{"compound": "cubic Rb2SiF6", "space_group": "Fm-3m", "system": "-0.5% uniaxial strain along [001]", "method": "GGA-PBEsol", "volume [Å³ per atom]": 16}
{"compound": "Sn3Si", "space_group": "P-4m2", "system": "+0.8% uniaxial strain along [110]", "method": "GFN1-xTB (tight binding)", "volume [Å³ per atom]": 31}
{"compound": "Be2ZnBr6", "space_group": "C222", "method": "GGA-PBEsol", "volume [Å³ per atom]": 33}
{"compound": "W3Ge2Si4", "space_group": "I4/mmm", "system": "+2.25% biaxial strain in the (001) plane", "method": "PET-OMAD-S (machine-learned potential)", "volume [Å³ per atom]": 14}
{"compound": "Sc3AlN4", "space_group": "C2/m", "system": "-0.8% biaxial strain in the (001) plane", "method": "GGA-PBEsol", "volume [Å³ per atom]": 10}
{"compound": "Zn4Bi2S", "space_group": "P4/mmm", "method": "GGA-PBEsol", "volume [Å³ per atom]": 24}
{"compound": "silicon-III", "expt.": "volume = 18.26 Å³/atom (diffraction)", "method": "PET-MAD-S 1.6 (machine-learned potential)", "volume [Å³ per atom]": 18}
{"compound": "paraelectric lithium niobate", "space_group": "R-3c", "system": "-3% biaxial strain in the (0001) plane", "expt.": "unstrained LiNbO3 (R-3c): volume = 10.29 Å³/atom (diffraction)", "method": "DFT-LDA", "volume [Å³ per atom]": 10}
{"compound": "Tl6AsSbO6", "space_group": "Cm", "method": "GGA-PBE", "volume [Å³ per atom]": 23}
{"compound": "Mo2NbN3", "space_group": "P-6", "method": "LAK", "volume [Å³ per atom]": 11}
{"compound": "SiGa", "space_group": "I-4m2", "method": "WC", "volume [Å³ per atom]": 17}
{"compound": "NbRu", "space_group": "R-3m", "expt.": "NbRu (P4/mmm): volume = 15.21 Å³/atom (diffraction)", "method": "GGA-PBEsol", "volume [Å³ per atom]": 15}
{"compound": "Pt6GeSi2", "space_group": "P-62m", "method": "GGA-PBEsol", "volume [Å³ per atom]": 15}
{"compound": "AlB6N7", "space_group": "Fmm2", "method": "PBE+D3(BJ)", "volume [Å³ per atom]": 9}
{"compound": "Ge3Si", "space_group": "P-6m2", "method": "GGA-PBEsol", "volume [Å³ per atom]": 22}
{"compound": "AsPN2Br4", "space_group": "Cm", "method": "PET-MAD-S 1.6+D3(BJ) (machine-learned potential)", "volume [Å³ per atom]": 28}
{"compound": "La2AgCuSi2", "space_group": "P-6m2", "system": "-0.8% uniaxial strain along [0001]", "method": "PET-OMat-S (machine-learned potential)", "volume [Å³ per atom]": 23}
{"compound": "ReMoS2Te2", "space_group": "P3m1", "system": "-1% biaxial strain in the (0001) plane", "method": "PBE+D3(BJ)", "volume [Å³ per atom]": 20}
{"compound": "Be2Mn", "space_group": "P63/mmc", "system": "+1.6% biaxial strain in the (0001) plane", "method": "GGA-PBE", "volume [Å³ per atom]": 9}
{"compound": "ZrTiN2", "space_group": "R-3m", "system": "-0.8% biaxial strain in the (0001) plane", "method": "PET-MAD-S 1.6 (machine-learned potential)", "volume [Å³ per atom]": 11}
{"compound": "MoReS2Se2", "space_group": "P-6m2", "system": "+1% biaxial strain in the (0001) plane", "method": "rev-vdW-DF2", "volume [Å³ per atom]": 19}
{"compound": "Pd2PtCo3O6", "space_group": "C2/m", "system": "at 2.5 GPa", "method": "PET-OMAD-S (machine-learned potential)", "volume [Å³ per atom]": 10}
{"compound": "ZrTaC2", "space_group": "R-3m", "method": "GGA-PBEsol", "volume [Å³ per atom]": 12}
{"compound": "TiWTa2", "space_group": "C2/m", "system": "C2/m order with 67% unlike pairs", "method": "EAM (force field)", "volume [Å³ per atom]": 17}
{"compound": "t-hafnium oxide", "system": "+1.2% uniaxial strain along [001]", "expt.": "unstrained HfO2 (P21/c): volume = 11.53 Å³/atom (diffraction)", "method": "AM05", "volume [Å³ per atom]": 11}
{"compound": "Na3SbSe3", "space_group": "P213", "method": "PET-OMAD-S (machine-learned potential)", "volume [Å³ per atom]": 25}
{"compound": "MgZn7S6Se2", "space_group": "P3m1", "system": "-3% biaxial strain in the (0001) plane", "method": "r²SCAN", "volume [Å³ per atom]": 20}
{"compound": "Li2VSbO6", "space_group": "P4/m", "method": "GGA-PBE", "volume [Å³ per atom]": 11}
{"compound": "VZrTiN3", "space_group": "P3m1", "method": "GGA-PBEsol", "volume [Å³ per atom]": 10}
{"compound": "Pt3Ni3P2", "space_group": "P-4m2", "method": "GGA-PBEsol", "volume [Å³ per atom]": 13}
{"compound": "LiHgVF6", "space_group": "P-31c", "method": "PBE+U", "volume [Å³ per atom]": 13}
{"compound": "TaTiN2", "space_group": "P4/mmm", "system": "+0.8% biaxial strain in the (001) plane", "method": "r²SCAN", "volume [Å³ per atom]": 10}